Relaxed structures from a DFT study of Cu on Mo's site in MoS2 (R3m)

They can include metastable forms and reference structures, such as a clean host or a free molecule. Learned potentials proposed many of the starting structures, and made any amorphous part.

A periodic cell (CuMo15S32, charge -3, atomic moments summing to 1.6 μB), relaxed in r2SCAN+rVV10 with forces of up to 0.14 eV/Å left:
48
Lattice="6.3508 -3.6667 -6.1949 0 7.3333 -6.1949 6.3508 3.6667 6.1949" pbc="T T T"
S 6.353 -1.674 -7.854
S 4.762 0.987 -7.801
S 3.178 3.694 -7.759
S 6.353 3.699 -7.773
S 9.526 3.695 -7.758
S 1.554 6.459 -7.622
S 11.152 6.459 -7.621
Mo 4.774 -0.843 -6.268
Mo 3.204 1.866 -6.213
Mo 6.352 1.866 -6.231
Mo 9.501 1.867 -6.213
Mo 4.774 4.595 -6.201
Mo 7.931 4.596 -6.2
Mo 3.257 7.335 -6.185
Mo 6.353 7.321 -6.208
Mo 9.448 7.336 -6.185
Mo 1.64 4.531 -6.148
Mo 11.064 4.532 -6.147
S 6.352 -1.886 -4.833
S 4.786 0.935 -4.67
S 7.919 0.935 -4.67
S 6.352 3.676 -4.651
S 3.229 3.646 -4.616
S 9.476 3.647 -4.615
S 1.722 6.353 -4.55
S 4.796 6.414 -4.626
S 7.909 6.414 -4.625
S 10.983 6.354 -4.549
S 4.779 -0.918 -1.574
S 7.927 -0.918 -1.573
S 3.169 1.821 -1.568
S 6.352 1.835 -1.561
S 9.535 1.821 -1.568
S 4.762 4.605 -1.558
S 7.942 4.604 -1.558
S 1.592 4.655 -1.606
S 6.352 7.361 -1.513
Mo 1.579 2.824 -0.073
Mo 4.751 2.76 -0.021
Mo 7.953 2.76 -0.021
Mo 6.352 5.511 0.005
Cu 6.353 10.483 0.221
S 6.352 1.845 1.525
S 3.142 1.858 1.513
S 9.562 1.858 1.513
S 4.747 4.588 1.539
S 7.958 4.588 1.538
S 6.352 7.324 1.57

A periodic cell (CuMo15S32, charge -1, atomic moments summing to 3.4 μB), relaxed in r2SCAN+rVV10 with forces of up to 0.11 eV/Å left:
48
Lattice="6.3508 -3.6667 -6.1949 0 7.3333 -6.1949 6.3508 3.6667 6.1949" pbc="T T T"
S 6.355 -1.715 -7.801
S 4.762 0.959 -7.768
S 3.189 3.668 -7.755
S 6.354 3.677 -7.76
S 1.611 6.414 -7.706
S 11.098 6.413 -7.707
Mo 4.777 -0.868 -6.226
Mo 7.933 -0.867 -6.226
Mo 3.183 1.844 -6.2
Mo 9.526 1.844 -6.2
Mo 6.354 1.853 -6.207
Mo 1.626 4.551 -6.18
Mo 4.778 4.585 -6.196
Mo 7.931 4.585 -6.196
Mo 11.083 4.551 -6.181
Mo 3.237 7.313 -6.191
Mo 9.473 7.313 -6.191
S 6.356 -1.812 -4.707
S 4.77 0.936 -4.649
S 7.94 0.937 -4.649
S 3.204 3.653 -4.627
S 6.355 3.67 -4.639
S 9.505 3.653 -4.627
S 1.664 6.379 -4.615
S 4.796 6.406 -4.625
S 7.914 6.406 -4.625
S 11.044 6.377 -4.613
S 4.787 -0.928 -1.57
S 7.923 -0.928 -1.569
S 3.164 1.823 -1.554
S 6.355 1.832 -1.561
S 9.545 1.823 -1.553
S 1.596 4.626 -1.573
S 4.769 4.582 -1.557
S 7.94 4.582 -1.557
S 3.169 7.335 -1.56
S 6.355 7.34 -1.538
Mo 6.355 -0.003 -0.004
Mo 4.763 2.747 -0.008
Mo 7.946 2.747 -0.007
Mo 6.355 5.497 0.003
Cu 6.353 10.683 0.082
S 3.154 1.837 1.532
S 6.355 1.835 1.548
S 9.555 1.837 1.532
S 4.764 4.577 1.553
S 7.945 4.577 1.553
S 6.355 7.328 1.558

A periodic cell (CuMo15S32, charge -2, atomic moments summing to 0.8 μB), relaxed in r2SCAN+rVV10:
48
Lattice="6.3508 -3.6667 -6.1949 0 7.3333 -6.1949 6.3508 3.6667 6.1949" pbc="T T T"
S 6.352 -1.675 -7.863
S 6.352 3.692 -7.767
S 3.176 3.69 -7.748
S 9.527 3.69 -7.748
S 1.569 6.453 -7.639
S 11.134 6.453 -7.64
Mo 3.19 1.851 -6.208
Mo 6.353 1.857 -6.227
Mo 9.517 1.851 -6.208
Mo 4.778 4.59 -6.197
Mo 7.928 4.59 -6.197
Mo 6.353 7.324 -6.207
Mo 9.451 7.337 -6.187
Mo 1.648 4.567 -6.148
Mo 11.057 4.566 -6.148
S 6.352 -1.894 -4.815
S 4.78 0.916 -4.673
S 7.925 0.916 -4.673
S 3.225 3.642 -4.618
S 9.48 3.642 -4.618
S 6.352 3.667 -4.646
S 1.717 6.364 -4.554
S 4.799 6.417 -4.626
S 7.906 6.417 -4.625
S 10.986 6.362 -4.554
S 4.779 -0.92 -1.572
S 7.923 -0.92 -1.573
S 3.177 1.827 -1.576
S 6.352 1.836 -1.568
S 9.528 1.827 -1.577
S 1.599 4.647 -1.597
S 4.772 4.607 -1.56
S 7.932 4.607 -1.56
S 11.106 4.647 -1.598
S 6.351 7.38 -1.505
Mo 1.581 2.798 -0.081
Mo 11.128 2.799 -0.082
Mo 3.253 0.005 0.009
Mo 4.761 2.761 -0.022
Mo 7.946 2.76 -0.022
Mo 6.353 5.515 0.01
Cu 6.351 10.54 0.208
S 6.353 1.844 1.531
S 3.149 1.859 1.514
S 9.557 1.858 1.513
S 4.757 4.585 1.546
S 7.949 4.585 1.545
S 6.352 7.342 1.572

A periodic cell (CuMo15S32, atomic moments summing to 2.5 μB), relaxed in r2SCAN+rVV10 with forces of up to 0.14 eV/Å left:
48
Lattice="6.3508 -3.6667 -6.1949 0 7.3333 -6.1949 6.3508 3.6667 6.1949" pbc="T T T"
S 6.356 -1.698 -7.793
S 4.759 0.968 -7.761
S 7.951 0.968 -7.761
S 3.187 3.663 -7.751
S 6.354 3.679 -7.76
S 1.627 6.392 -7.727
S 11.084 6.392 -7.728
Mo 4.791 -0.866 -6.224
Mo 7.92 -0.865 -6.224
Mo 3.175 1.84 -6.195
Mo 6.354 1.862 -6.2
Mo 1.62 4.555 -6.183
Mo 4.777 4.584 -6.195
Mo 7.932 4.583 -6.195
Mo 11.089 4.555 -6.184
Mo 3.22 7.309 -6.195
Mo 9.489 7.308 -6.197
S 6.355 -1.776 -4.688
S 4.766 0.943 -4.646
S 7.944 0.943 -4.646
S 3.199 3.654 -4.627
S 6.355 3.677 -4.632
S 9.51 3.654 -4.628
S 1.663 6.374 -4.618
S 4.791 6.411 -4.631
S 7.919 6.41 -4.631
S 11.043 6.371 -4.616
S 4.786 -0.927 -1.566
S 7.922 -0.927 -1.566
S 3.158 1.823 -1.555
S 6.354 1.835 -1.563
S 9.552 1.823 -1.556
S 4.771 4.578 -1.557
S 7.938 4.578 -1.557
S 3.171 7.329 -1.557
S 6.355 7.332 -1.541
Mo 6.355 0.007 -0.005
Mo 4.76 2.744 -0.007
Mo 7.949 2.744 -0.007
Mo 3.183 5.507 -0.001
Mo 6.354 5.491 0.005
Cu 6.353 10.677 0.061
S 3.151 1.833 1.533
S 9.56 1.831 1.531
S 6.355 1.837 1.55
S 4.768 4.571 1.558
S 7.942 4.571 1.558
S 6.354 7.324 1.56

A periodic cell (CuMo15S32, charge -1), relaxed in HSE06:
48
Lattice="6.3508 -3.6667 -6.1949 0 7.3333 -6.1949 6.3508 3.6667 6.1949" pbc="T T T"
S 6.354 -1.655 -7.765
S 4.761 0.992 -7.751
S 7.943 0.993 -7.752
S 3.186 3.674 -7.753
S 9.515 3.673 -7.756
S 6.35 3.703 -7.743
S 1.551 6.423 -7.646
S 11.148 6.418 -7.649
Mo 4.79 -0.816 -6.216
Mo 7.92 -0.814 -6.216
Mo 3.185 1.862 -6.202
Mo 6.353 1.883 -6.208
Mo 9.521 1.863 -6.203
Mo 4.765 4.599 -6.202
Mo 7.939 4.598 -6.203
Mo 3.237 7.316 -6.19
Mo 9.469 7.312 -6.19
S 6.356 -1.689 -4.69
S 4.768 0.981 -4.664
S 7.939 0.982 -4.665
S 6.352 3.696 -4.665
S 1.6 6.389 -4.68
S 11.099 6.381 -4.679
S 3.199 3.662 -4.64
S 9.504 3.661 -4.641
S 4.787 6.411 -4.645
S 7.917 6.409 -4.645
S 4.775 -0.917 -1.557
S 7.928 -0.918 -1.557
S 3.14 1.838 -1.525
S 6.354 1.839 -1.538
S 9.567 1.836 -1.524
S 4.758 4.573 -1.536
S 7.948 4.572 -1.535
S 6.353 7.291 -1.533
Mo 6.353 0 -0.008
Mo 4.755 2.745 -0.006
Mo 7.953 2.744 -0.006
Mo 6.353 5.473 0
Mo 4.743 8.152 0.006
Mo 7.96 8.154 0.008
Cu 6.349 10.49 0.06
S 6.354 1.837 1.524
S 9.575 1.847 1.511
S 3.135 1.85 1.511
S 4.754 4.571 1.529
S 7.952 4.57 1.53
S 6.352 7.283 1.538

A periodic cell (CuMo15S32, charge -1, net moment 2 μB), relaxed in HSE06:
48
Lattice="6.3508 -3.6667 -6.1949 0 7.3333 -6.1949 6.3508 3.6667 6.1949" pbc="T T T"
S 6.35 -1.642 -7.849
S 4.754 0.99 -7.77
S 7.948 0.988 -7.768
S 3.185 3.679 -7.73
S 6.352 3.692 -7.747
S 9.52 3.682 -7.734
S 4.78 6.409 -7.744
S 7.917 6.411 -7.749
S 1.6 6.422 -7.646
S 11.123 6.435 -7.635
Mo 7.921 -0.846 -6.262
Mo 3.182 1.846 -6.205
Mo 9.522 1.85 -6.205
Mo 6.352 1.863 -6.221
Mo 1.648 4.547 -6.154
Mo 4.781 4.586 -6.195
Mo 7.927 4.588 -6.197
Mo 11.057 4.555 -6.158
Mo 3.249 7.313 -6.177
Mo 9.456 7.325 -6.194
S 6.353 -1.835 -4.799
S 4.775 0.925 -4.689
S 7.928 0.935 -4.683
S 6.354 3.669 -4.66
S 3.225 3.636 -4.636
S 9.482 3.643 -4.637
S 1.728 6.348 -4.582
S 4.81 6.411 -4.643
S 7.906 6.417 -4.648
S 10.999 6.361 -4.593
S 9.53 1.833 -1.559
S 3.162 1.82 -1.542
S 6.345 1.84 -1.548
S 4.768 4.598 -1.54
S 7.929 4.601 -1.542
S 6.353 7.367 -1.493
Mo 11.125 2.813 -0.081
Mo 6.351 0.002 -0.01
Mo 4.757 2.758 -0.015
Mo 7.942 2.757 -0.021
Mo 6.35 5.504 0.009
Cu 6.369 10.589 0.186
S 6.351 1.846 1.518
S 3.139 1.852 1.5
S 9.562 1.857 1.489
S 4.756 4.581 1.531
S 7.944 4.579 1.529
S 6.352 7.336 1.548

A periodic cell (CuMo15S32, charge +1, net moment 4 μB), relaxed in HSE06:
48
Lattice="6.3508 -3.6667 -6.1949 0 7.3333 -6.1949 6.3508 3.6667 6.1949" pbc="T T T"
S 7.938 0.948 -7.751
S 4.755 0.95 -7.758
S 4.79 6.394 -7.763
S 6.323 -1.758 -7.733
S 6.359 3.669 -7.749
S 1.638 6.362 -7.736
S 11.139 6.435 -7.698
Mo 7.905 -0.857 -6.211
Mo 6.348 1.846 -6.209
Mo 4.775 4.574 -6.211
Mo 7.943 4.586 -6.212
Mo 3.222 7.266 -6.215
S 6.325 -1.764 -4.693
S 4.755 0.948 -4.66
S 7.94 0.946 -4.666
S 3.2 3.644 -4.659
S 6.36 3.672 -4.67
S 9.521 3.667 -4.664
S 1.639 6.361 -4.691
S 4.788 6.394 -4.66
S 7.928 6.41 -4.662
S 11.141 6.435 -4.724
S 7.928 -0.923 -1.566
S 6.331 1.828 -1.554
S 4.752 4.567 -1.552
S 7.927 4.576 -1.552
S 3.17 7.332 -1.562
S 9.552 7.309 -1.568
S 3.134 1.811 -1.538
S 9.511 1.84 -1.546
S 6.348 7.319 -1.547
Mo 6.345 -0.005 -0.017
Mo 9.475 0.001 -0.017
Cu 0.157 0.092 -0.026
Mo 4.741 2.733 -0.017
Mo 7.916 2.746 -0.015
Mo 11.071 2.816 -0.016
Mo 3.177 5.503 -0.015
Mo 6.34 5.483 -0.016
Mo 9.523 5.497 -0.015
Mo 4.746 8.211 -0.017
Mo 7.98 8.182 -0.018
S 3.137 1.809 1.504
S 6.329 1.827 1.522
S 9.51 1.839 1.516
S 4.753 4.565 1.522
S 7.926 4.575 1.523
S 6.348 7.319 1.515

A periodic cell (CuMo15S32, charge -2, net moment 3 μB), relaxed in HSE06 with forces of up to 0.11 eV/Å left:
48
Lattice="6.3508 -3.6667 -6.1949 0 7.3333 -6.1949 6.3508 3.6667 6.1949" pbc="T T T"
S 6.357 -1.659 -7.834
S 4.759 0.981 -7.771
S 7.949 0.979 -7.772
S 6.351 3.691 -7.751
S 3.193 3.681 -7.738
S 9.509 3.679 -7.74
S 1.582 6.435 -7.631
S 11.115 6.422 -7.636
Mo 4.784 -0.856 -6.267
Mo 3.192 1.851 -6.207
Mo 6.354 1.861 -6.223
Mo 9.515 1.852 -6.208
Mo 11.035 4.549 -6.159
Mo 1.668 4.555 -6.16
Mo 4.78 4.588 -6.199
Mo 7.925 4.587 -6.199
Mo 6.355 7.322 -6.206
Mo 9.447 7.331 -6.183
S 6.36 -1.858 -4.817
S 4.781 0.926 -4.685
S 7.929 0.927 -4.684
S 6.352 3.668 -4.663
S 3.233 3.64 -4.636
S 9.47 3.637 -4.636
S 10.981 6.347 -4.587
S 1.718 6.358 -4.589
S 4.804 6.418 -4.646
S 7.899 6.414 -4.644
S 4.781 -0.917 -1.553
S 7.923 -0.921 -1.555
S 3.182 1.834 -1.552
S 6.357 1.839 -1.541
S 9.538 1.829 -1.548
S 4.773 4.608 -1.539
S 7.936 4.605 -1.539
S 6.354 7.381 -1.488
Mo 1.595 2.811 -0.07
Mo 3.261 0.014 0.011
Mo 4.764 2.766 -0.017
Mo 7.952 2.763 -0.017
Mo 6.356 5.513 0.008
Cu 6.345 10.574 0.193
S 6.358 1.843 1.512
S 3.156 1.866 1.503
S 9.566 1.861 1.498
S 4.759 4.592 1.526
S 7.95 4.589 1.527
S 6.354 7.353 1.54

A periodic cell (CuMo15S32, net moment 3 μB), relaxed in HSE06:
48
Lattice="6.3508 -3.6667 -6.1949 0 7.3333 -6.1949 6.3508 3.6667 6.1949" pbc="T T T"
S 6.343 -1.671 -7.822
S 7.944 0.991 -7.774
S 6.359 3.673 -7.751
S 1.71 6.332 -7.828
S 4.823 6.387 -7.781
S 9.531 3.687 -7.712
S 7.959 6.409 -7.712
S 11.194 6.454 -7.582
Mo 7.906 -0.841 -6.266
Mo 3.23 7.26 -6.269
Mo 6.341 1.847 -6.22
Mo 4.77 4.575 -6.219
Mo 7.922 4.572 -6.185
Mo 11.073 4.568 -6.118
Mo 9.502 7.307 -6.127
S 6.344 -1.801 -4.756
S 1.577 6.412 -4.782
S 4.757 0.936 -4.672
S 7.927 0.928 -4.686
S 3.187 3.653 -4.67
S 6.33 3.658 -4.667
S 4.76 6.398 -4.675
S 9.476 3.622 -4.633
S 7.887 6.4 -4.636
S 10.968 6.312 -4.526
S 3.161 1.825 -1.579
S 6.351 1.824 -1.551
S 11.093 4.612 -1.568
S 9.539 7.3 -1.568
S 9.519 1.802 -1.514
S 4.76 4.58 -1.549
S 7.918 4.567 -1.535
S 6.311 7.336 -1.511
Cu 0.345 0.217 -0.22
Mo 6.339 -0.007 -0.012
Mo 4.75 2.736 -0.031
Mo 7.925 2.733 0.002
Mo 11.081 2.805 -0.028
Mo 3.17 5.498 -0.01
Mo 6.333 5.486 0.004
Mo 9.521 5.496 -0.017
Mo 7.965 8.184 -0.029
S 3.124 1.801 1.457
S 6.319 1.825 1.527
S 9.534 1.847 1.542
S 4.746 4.552 1.528
S 7.929 4.571 1.532
S 6.36 7.321 1.545

A periodic cell (CuMo15S32, net moment 5 μB), relaxed in HSE06:
48
Lattice="6.3508 -3.6667 -6.1949 0 7.3333 -6.1949 6.3508 3.6667 6.1949" pbc="T T T"
S 4.762 0.939 -7.757
S 7.938 0.935 -7.756
S 3.196 3.655 -7.76
S 9.503 3.654 -7.764
S 4.781 6.403 -7.76
S 7.914 6.402 -7.766
S 6.348 -1.801 -7.716
S 6.349 3.662 -7.749
S 1.609 6.402 -7.715
S 11.085 6.402 -7.727
Mo 4.744 -0.861 -6.21
Mo 7.955 -0.864 -6.206
Mo 6.351 1.836 -6.211
Mo 1.633 4.539 -6.211
Mo 11.07 4.54 -6.218
Mo 4.771 4.578 -6.212
Mo 7.931 4.578 -6.214
Mo 3.237 7.315 -6.208
Mo 9.463 7.316 -6.218
S 6.347 -1.793 -4.693
S 4.761 0.939 -4.663
S 7.94 0.94 -4.663
S 3.197 3.654 -4.662
S 6.352 3.664 -4.674
S 9.507 3.658 -4.665
S 1.62 6.394 -4.692
S 4.787 6.401 -4.66
S 7.92 6.402 -4.663
S 11.101 6.41 -4.719
S 6.348 1.83 -1.552
S 4.763 4.58 -1.552
S 7.936 4.582 -1.552
S 3.168 1.832 -1.539
S 9.529 1.836 -1.544
S 6.353 7.338 -1.544
Cu 0.036 0.029 -0.004
Mo 6.351 -0.009 -0.018
Mo 4.767 2.748 -0.015
Mo 7.933 2.749 -0.017
Mo 3.172 5.502 -0.017
Mo 6.35 5.495 -0.017
Mo 9.529 5.501 -0.017
S 3.174 1.833 1.514
S 6.351 1.829 1.52
S 9.527 1.832 1.509
S 4.764 4.582 1.52
S 7.936 4.581 1.52
S 6.349 7.339 1.507

A periodic cell (CuMo15S32, charge +2, net moment 3 μB), relaxed in HSE06 with forces of up to 0.11 eV/Å left:
48
Lattice="6.3508 -3.6667 -6.1949 0 7.3333 -6.1949 6.3508 3.6667 6.1949" pbc="T T T"
S 6.364 -1.709 -7.737
S 4.768 0.969 -7.736
S 7.96 0.968 -7.737
S 3.196 3.662 -7.742
S 6.364 3.682 -7.735
S 1.604 6.408 -7.702
S 4.794 6.41 -7.746
S 7.935 6.409 -7.747
S 11.129 6.411 -7.699
Cu 6.38 -3.52 -6.199
Mo 4.785 -0.834 -6.196
Mo 7.946 -0.835 -6.197
Mo 3.179 1.841 -6.193
Mo 6.365 1.863 -6.192
Mo 1.616 4.536 -6.195
Mo 4.779 4.589 -6.195
Mo 7.951 4.589 -6.196
Mo 3.225 7.287 -6.197
Mo 9.504 7.287 -6.199
S 6.365 -1.715 -4.66
S 7.962 0.964 -4.65
S 6.365 3.685 -4.652
S 1.606 6.407 -4.688
S 11.129 6.409 -4.692
S 4.768 0.964 -4.649
S 3.196 3.665 -4.646
S 9.534 3.666 -4.647
S 4.794 6.41 -4.646
S 7.938 6.409 -4.645
S 3.165 1.827 -1.525
S 6.364 1.835 -1.544
S 9.565 1.828 -1.525
S 4.776 4.569 -1.539
S 7.952 4.569 -1.538
S 3.182 7.331 -1.548
S 6.365 7.31 -1.537
Mo 6.366 0.009 -0.001
Mo 4.776 2.738 -0.002
Mo 7.956 2.738 -0.001
Mo 3.2 5.508 0.001
Mo 6.365 5.481 0
Mo 4.765 8.202 -0.002
S 3.167 1.827 1.523
S 6.365 1.835 1.542
S 9.564 1.826 1.523
S 4.778 4.568 1.539
S 7.951 4.567 1.54
S 6.365 7.31 1.535

A periodic cell (CuMo15S32, charge +2, net moment 1 μB), relaxed in DD-RSH-CAM with forces of up to 0.11 eV/Å left:
48
Lattice="6.3508 -3.6667 -6.1949 0 7.3333 -6.1949 6.3508 3.6667 6.1949" pbc="T T T"
S 6.347 -1.663 -7.845
S 7.957 0.986 -7.768
S 1.733 6.336 -7.85
S 6.358 3.67 -7.749
S 9.525 3.675 -7.7
S 7.934 6.401 -7.717
S 11.078 6.408 -7.638
Mo 4.764 -0.866 -6.223
Mo 6.348 1.844 -6.216
Mo 1.633 4.564 -6.224
Mo 4.772 4.579 -6.218
Mo 7.912 4.571 -6.178
Mo 11.05 4.586 -6.117
Mo 9.47 7.274 -6.121
S 6.343 -1.82 -4.761
S 1.6 6.408 -4.76
S 4.754 0.937 -4.679
S 7.938 0.915 -4.687
S 3.186 3.655 -4.681
S 6.323 3.655 -4.659
S 4.758 6.409 -4.675
S 9.473 3.61 -4.631
S 7.856 6.395 -4.62
S 10.9 6.301 -4.51
S 4.832 -0.938 -1.589
S 3.187 1.844 -1.593
S 6.37 1.832 -1.553
S 11.093 4.616 -1.558
S 9.54 7.3 -1.559
S 9.534 1.796 -1.508
S 4.778 4.589 -1.55
S 7.916 4.567 -1.538
S 6.323 7.359 -1.507
Cu 0.278 0.16 -0.238
Mo 3.242 -0.044 -0.083
Mo 1.582 2.81 -0.074
Mo 6.342 0.003 -0.007
Mo 4.768 2.743 -0.03
Mo 7.939 2.737 0.006
Mo 3.184 5.489 -0.004
Mo 6.346 5.504 0.006
Mo 9.511 5.492 -0.015
S 3.147 1.814 1.464
S 6.334 1.834 1.534
S 9.545 1.834 1.547
S 4.768 4.559 1.534
S 7.929 4.574 1.541
S 6.362 7.347 1.545

A periodic cell (CuMo15S32, charge +1, net moment 2 μB), relaxed in DD-RSH-CAM with forces of up to 0.14 eV/Å left:
48
Lattice="6.3508 -3.6667 -6.1949 0 7.3333 -6.1949 6.3508 3.6667 6.1949" pbc="T T T"
S 6.348 -1.648 -7.826
S 7.953 0.997 -7.769
S 6.354 3.675 -7.751
S 1.694 6.345 -7.832
S 4.817 6.394 -7.776
S 9.523 3.672 -7.72
S 7.949 6.404 -7.715
S 11.119 6.413 -7.632
Mo 7.927 -0.827 -6.258
Mo 3.225 7.268 -6.265
Mo 4.763 -0.844 -6.215
Mo 6.346 1.852 -6.217
Mo 4.764 4.578 -6.22
Mo 7.918 4.572 -6.187
Mo 11.08 4.548 -6.146
Mo 9.5 7.257 -6.115
S 1.571 6.411 -4.76
S 6.352 -1.754 -4.737
S 7.939 0.942 -4.681
S 4.753 0.956 -4.672
S 3.174 3.659 -4.679
S 6.327 3.663 -4.666
S 4.754 6.4 -4.677
S 9.486 3.621 -4.637
S 7.866 6.39 -4.632
S 10.947 6.318 -4.542
S 3.167 1.832 -1.576
S 6.365 1.824 -1.555
S 4.767 4.572 -1.551
S 11.093 4.626 -1.559
S 9.531 7.303 -1.566
S 9.551 1.794 -1.498
S 7.926 4.55 -1.539
S 6.323 7.317 -1.528
Cu 0.284 0.208 -0.202
Mo 6.34 0.004 -0.01
Mo 4.764 2.732 -0.027
Mo 7.936 2.723 0.008
Mo 3.18 5.496 -0.008
Mo 6.345 5.479 -0.002
Mo 9.514 5.495 -0.016
Mo 7.951 8.199 -0.038
S 3.134 1.809 1.466
S 6.331 1.825 1.537
S 9.558 1.835 1.545
S 4.759 4.55 1.529
S 7.933 4.562 1.536
S 6.363 7.315 1.533

A periodic cell (CuMo15S32, net moment 3 μB), relaxed in DD-RSH-CAM with forces of up to 0.16 eV/Å left:
48
Lattice="6.3508 -3.6667 -6.1949 0 7.3333 -6.1949 6.3508 3.6667 6.1949" pbc="T T T"
S 6.353 -1.622 -7.833
S 4.75 1.001 -7.766
S 7.953 1 -7.767
S 3.182 3.674 -7.732
S 6.351 3.697 -7.744
S 9.52 3.672 -7.734
S 1.608 6.412 -7.669
S 4.782 6.411 -7.742
S 7.919 6.409 -7.744
S 11.091 6.408 -7.67
Mo 4.793 -0.838 -6.267
Mo 7.921 -0.838 -6.266
Mo 3.175 1.845 -6.203
Mo 6.353 1.871 -6.216
Mo 1.644 4.542 -6.159
Mo 11.059 4.539 -6.16
Mo 4.773 4.59 -6.194
Mo 7.931 4.589 -6.195
Mo 3.236 7.312 -6.19
Mo 9.467 7.305 -6.193
S 6.354 -1.768 -4.768
S 4.769 0.941 -4.683
S 7.936 0.941 -4.682
S 6.352 3.678 -4.659
S 3.218 3.636 -4.635
S 9.485 3.635 -4.635
S 10.986 6.347 -4.585
S 1.714 6.352 -4.584
S 4.799 6.417 -4.649
S 7.905 6.415 -4.648
S 3.166 1.815 -1.552
S 9.542 1.813 -1.553
S 6.353 1.839 -1.55
S 4.772 4.59 -1.543
S 7.933 4.59 -1.543
S 6.352 7.352 -1.497
Mo 6.354 0.004 -0.008
Mo 4.758 2.752 -0.018
Mo 7.951 2.751 -0.019
Mo 3.179 5.511 -0.009
Mo 6.353 5.493 0.008
Cu 6.349 10.674 0.182
S 3.143 1.838 1.496
S 6.354 1.846 1.52
S 9.567 1.833 1.493
S 4.76 4.57 1.533
S 7.946 4.569 1.533
S 6.352 7.325 1.549

A periodic cell (CuMo15S32, charge -2, net moment 1 μB), relaxed in DD-RSH-CAM with forces of up to 0.11 eV/Å left:
48
Lattice="6.3508 -3.6667 -6.1949 0 7.3333 -6.1949 6.3508 3.6667 6.1949" pbc="T T T"
S 6.349 -1.68 -7.736
S 4.768 0.98 -7.745
S 7.941 0.975 -7.743
S 3.198 3.657 -7.747
S 6.354 3.684 -7.745
S 9.512 3.657 -7.745
S 1.659 6.378 -7.728
S 4.79 6.408 -7.741
S 7.915 6.406 -7.744
S 11.054 6.383 -7.726
Mo 4.789 -0.819 -6.201
Mo 7.922 -0.827 -6.201
Mo 3.191 1.853 -6.198
Mo 6.355 1.874 -6.2
Mo 9.52 1.851 -6.197
Mo 1.631 4.513 -6.195
Mo 4.779 4.582 -6.2
Mo 7.931 4.582 -6.2
Mo 3.237 7.296 -6.195
Mo 6.355 7.33 -6.198
Mo 9.466 7.293 -6.196
S 6.349 -1.685 -4.667
S 4.769 0.979 -4.652
S 7.941 0.974 -4.653
S 6.355 3.685 -4.656
S 1.671 6.371 -4.65
S 4.794 6.405 -4.653
S 7.912 6.403 -4.65
S 11.041 6.374 -4.651
S 3.203 3.653 -4.647
S 9.508 3.653 -4.647
S 3.142 1.826 -1.517
S 6.354 1.836 -1.532
S 9.566 1.826 -1.515
S 4.762 4.574 -1.532
S 7.947 4.575 -1.532
S 6.354 7.316 -1.526
Mo 4.758 2.743 0
Mo 7.952 2.744 0
Mo 6.355 5.485 0.002
Mo 4.731 8.181 0.001
Cu 6.36 10.565 0.016
S 3.14 1.827 1.513
S 6.355 1.834 1.531
S 9.57 1.827 1.509
S 4.76 4.573 1.535
S 7.95 4.574 1.534
S 6.354 7.316 1.525

A periodic cell (CuMo15S32, charge -3, net moment 2 μB), relaxed in DD-RSH-CAM with forces of up to 0.19 eV/Å left:
48
Lattice="6.3508 -3.6667 -6.1949 0 7.3333 -6.1949 6.3508 3.6667 6.1949" pbc="T T T"
S 4.768 0.981 -7.754
S 7.939 0.983 -7.754
S 3.204 3.667 -7.751
S 9.503 3.669 -7.751
S 6.354 -1.68 -7.745
S 6.354 3.693 -7.746
S 1.636 6.394 -7.711
S 11.073 6.394 -7.712
Mo 4.781 -0.823 -6.214
Mo 7.925 -0.821 -6.214
Mo 3.204 1.864 -6.202
Mo 6.355 1.876 -6.207
Mo 9.506 1.865 -6.202
Mo 1.653 4.513 -6.189
Mo 11.057 4.514 -6.188
Mo 4.777 4.589 -6.202
Mo 7.932 4.59 -6.201
Mo 3.255 7.32 -6.193
Mo 6.355 7.322 -6.201
Mo 9.456 7.323 -6.193
S 6.355 -1.719 -4.712
S 4.774 0.971 -4.658
S 7.935 0.972 -4.658
S 6.354 3.688 -4.661
S 3.217 3.655 -4.642
S 9.491 3.655 -4.642
S 1.677 6.372 -4.635
S 4.797 6.413 -4.65
S 7.914 6.414 -4.65
S 11.034 6.373 -4.634
S 4.788 -0.918 -1.552
S 7.922 -0.917 -1.551
S 3.149 1.836 -1.524
S 6.353 1.839 -1.528
S 9.557 1.836 -1.524
S 4.758 4.592 -1.53
S 7.949 4.592 -1.53
S 6.353 7.339 -1.514
Mo 4.754 2.756 -0.004
Mo 7.954 2.756 -0.004
Mo 6.354 5.498 0.002
Cu 6.355 10.522 0.051
S 3.141 1.844 1.51
S 6.354 1.838 1.52
S 9.566 1.845 1.51
S 4.754 4.588 1.527
S 7.954 4.588 1.527
S 6.355 7.335 1.519

A periodic cell (CuMo15S32, charge +3), relaxed in DD-RSH-CAM with forces of up to 0.13 eV/Å left:
48
Lattice="6.3508 -3.6667 -6.1949 0 7.3333 -6.1949 6.3508 3.6667 6.1949" pbc="T T T"
S 4.757 0.95 -7.753
S 1.686 6.392 -7.771
S 3.184 3.66 -7.738
S 6.358 3.679 -7.728
S 9.539 3.689 -7.683
S 7.927 6.398 -7.709
S 11.093 6.427 -7.604
Mo 4.77 -0.863 -6.231
Mo 6.358 1.839 -6.207
Mo 1.633 4.56 -6.198
Mo 4.766 4.596 -6.198
Mo 7.918 4.573 -6.161
Mo 11.05 4.585 -6.064
Mo 9.48 7.278 -6.145
S 6.375 -1.849 -4.788
S 1.568 6.475 -4.777
S 4.773 0.923 -4.673
S 7.948 0.925 -4.667
S 3.191 3.67 -4.656
S 9.462 3.597 -4.607
S 6.327 3.656 -4.649
S 4.777 6.417 -4.643
S 7.882 6.402 -4.61
S 10.918 6.278 -4.494
S 4.836 -0.927 -1.578
S 3.222 1.859 -1.576
S 0.05 1.98 -1.612
S 1.625 4.667 -1.573
S 6.387 1.84 -1.548
S 9.545 1.805 -1.521
S 4.799 4.6 -1.538
S 7.93 4.583 -1.528
S 6.329 7.372 -1.475
Cu 0.348 0.212 -0.183
Mo 1.629 2.839 -0.061
Mo 3.285 -0.019 -0.049
Mo 6.351 0.017 0.007
Mo 7.958 2.742 0.007
Mo 4.798 2.757 -0.015
Mo 3.202 5.491 0.008
Mo 6.359 5.511 0.025
Mo 9.523 5.502 -0.005
S 3.184 1.84 1.49
S 6.365 1.847 1.549
S 9.563 1.832 1.542
S 7.953 4.576 1.548
S 4.784 4.568 1.553
S 6.375 7.341 1.582
